DFT results

## FeCo5Ni12 (space group Cmmm)
DFT-PBEsol results
bulk elastic modulus: 232 GPa

## In₇AsSb₆ (space group I4̄m2), neutral native Sb interstitial, 28-atom cell, from the pure elements
DFT-PBEsol results
ΔEf: 1.87 eV

## BaNiO₂, (100)-oriented slab, about 14 Å thick, with S for the outermost O
vdW-DF-cx results
remark: doubtful: the gap is so narrow that the bands may be crossed or inverted
computed smallest valence-to-conduction band gap at the same k-point: 0.189 eV

## TlHClBr(010) surface (space group Cm), 7.5 Å film
HISS results
electron affinity: 2.46 eV

## IrRhCoCu(112̄0) surface (space group P3m1), 6.6 Å film
optB88-vdW results
density of states N(E) averaged over approximately EF ± 0.2 eV: 1.275 states/eV per atom
spin polarization near the Fermi level: -18.48 %
largest local spin magnetic moment μ_spin: 1.830 Bohr magnetons

## CaScTaIr₂(100) surface (space group I4̄m2), 8.7 Å film
DFT-HSE06 results
computed band-gap energy: 0.00 eV

## Cs₂LiPO₄ (space group Cmc2₁), Na dopant on a Li site, 1 in 4
HISS results
computed max. energy gap near EF: 6.819 eV
computed ε(lowest unoccupied) − ε(highest occupied): 6.819 eV

## In₃Ga₂Sb₅ (space group F222), As dopant on a Sb site (site 3 of 3), 1 in 15
DFT-HSE06 results
ΔE_sub: -0.25 eV

## LaIrGe(112̄0) surface (space group P6₃/mmc), 6.4 Å film
PET-OMAD-S (machine-learned potential) results
surface formation energy: 1.28 J/m2

## WFePt₂(110) surface (space group P4/mmm), 7.7 Å film
WC results
density of states N(E) averaged over approximately EF ± 0.2 eV: 0.855 states/eV per atom
spin polarization near the Fermi level: -22.40 %
largest local spin magnetic moment μ_spin: 3.106 Bohr magnetons

## SrMgZn₂Ge₂ (space group P3̄m1)
SOGGA results
density of states N(E) averaged over approximately EF ± 0.4 eV: 0.209 states/eV per atom

## Ga₂NP, (110)-oriented slab, about 9 Å thick (on the ordered crystal's own axes), with Sb for the outermost P
DFT-PBEsol results
mean nearest-neighbour (NN) spacing: 2.027 Å
thickness t measured between outermost atomic centres: 8.834 Å
distance from a substituent to the closest unsubstituted atom of the slab: 2.540 Å

## BeCd₃S₄ (space group P4̄3m), Te dopant on a S site, 1 in 16
DFT-HSE06 results
remark: doubtful: it includes the strain energy of another functional's geometry
ΔE_sub: 0.85 eV

## palmierite-type Ba₃V₂O₈, Y dopant on a vanadium site, 1 in 4
DFT-r2SCAN results
computed max. energy gap near EF: 3.380 eV
computed ε(lowest unoccupied) − ε(highest occupied): 3.380 eV
lab value: undoped Ba3V2O8 (R-3m): band gap 3.57 eV (powder, UV-vis diffuse reflectance)

## Ta₄InC₂P (space group P6̄m2)
DFT-PBEsol results
density of states N(E) averaged over approximately EF ± 0.4 eV: 0.364 states/eV per atom

## SrPdBi₂O₆ (space group R3), Lu dopant on a Sr site, 1 in 4
DFT-HSE06 results
remark: doubtful: a hybrid seldom loses a moment, so this one has probably kept a false state from its start
computed max. energy gap near EF: 1.585 eV
computed ε(lowest unoccupied) − ε(highest occupied): 0.000 eV
total magnetic moment per cell: 0.000 Bohr magnetons
largest local spin magnetic moment μ_spin: 0.000 Bohr magnetons

## Rb₂TeO₂F₄, (110)-oriented slab, about 10 Å thick ({10-10} on the underlying hexagonal axes), with K for the outermost Rb
HISS results
electron affinity: 2.20 eV

## La₂Ir₄AlSn₃ (space group P4̄m2), neutral Al antisite on the Ir site (site 3 of 3), 30-atom cell
r²SCAN+SOC results
density of states N(E) averaged over approximately EF ± 0.4 eV: 0.491 states/eV per atom

## TaCrGaC (space group P-3m1), Se substituting for C (next to 6 Cr), 1 in 8
DFT-r2SCAN results
ΔE_sub: 2.28 eV

## SrPt₂Si(112̄0) surface (space group P6₂22), 10.3 Å film
MS0 results
computed band-gap energy: 0.00 eV

## chalcopyrite MgSiP₂
PBEsol+D3(BJ) results
enthalpy of formation: -0.37 eV per atom

## Ta₂CSeS (space group P2/m)
r²SCAN+D3(BJ) results
mass per unit volume: 9.705 g/cm³
mean nearest-neighbour (NN) spacing: 2.351 Å
lattice parameter a: 5.710 Å
lattice constant b: 3.291 Å
unit-cell parameter c: 9.004 Å
β (conventional cell): 101.3 °

## Ca₂Ag₂Al₃Ga₃ (space group C2)
DFT-r2SCAN results
enthalpy of formation: -0.39 eV per atom

## La₂Y₆Ag₃Au (space group I4mm)
MACE-MPA-0 (machine-learned potential) results
cell volume per atom: 27.7 Å³/atom

## CuMnBiSe₃(010) surface (space group P2₁/m), 5.9 Å film
DFT-PBEsol results
remark: not the ground state
electron affinity: 4.31 eV

## Ba₅As₂(001) surface (space group C2/c), 12.9 Å film
DFT-PBEsol results
density of states N(E) averaged over approximately EF ± 0.2 eV: 0.999 states/eV per atom

## CuCrO₂ (space group Cmcm), Pb dopant on a Cu site, 1 in 8
DFT-PBEsol results
remark: doubtful
total magnetic moment per cell: 0.000 Bohr magnetons
largest local spin magnetic moment μ_spin: 2.330 Bohr magnetons

## YAuSi (space group Pnma), (001) surface, 15.4 Å film
DFT-r2SCAN results
remark: doubtful: it includes the strain energy of another functional's geometry
surface formation energy: 1.65 J/m2

## PdAu₉Ag₂ (space group P4/mmm), neutral missing Au atom (site 3 of 4), 24-atom cell, from the pure elements
DFT (LDA) results
remark: doubtful: it includes the strain energy of another functional's geometry
ΔEf: 1.52 eV

## WCr₂(101̄0) surface (space group P6₃/mmc), 4.1 Å film
r²SCAN+rVV10 results
density of states N(E) averaged over approximately EF ± 0.2 eV: 1.110 states/eV per atom

## CaCdI₄ (space group C2/m), Te dopant on an I site (next to 1 Ca and 2 Cd), 1 in 24
r²SCAN+D3(BJ) results
total magnetic moment per cell: 1 Bohr magnetons
largest local spin magnetic moment μ_spin: 0.506 Bohr magnetons

## MgIn2SnO6 (space group R3), neutral Sn vacancy, 40-atom cell, from the pure elements
DFT-r2SCAN results
ΔEf: 11.49 eV